How well do first-principles methods describe (H3O)2SO4·6H2O (Cc)?

Volume. In the lab it is 9.64 Å³/atom (diffraction). Calculations give 8.86 Å³/atom with r2SCAN+rVV10.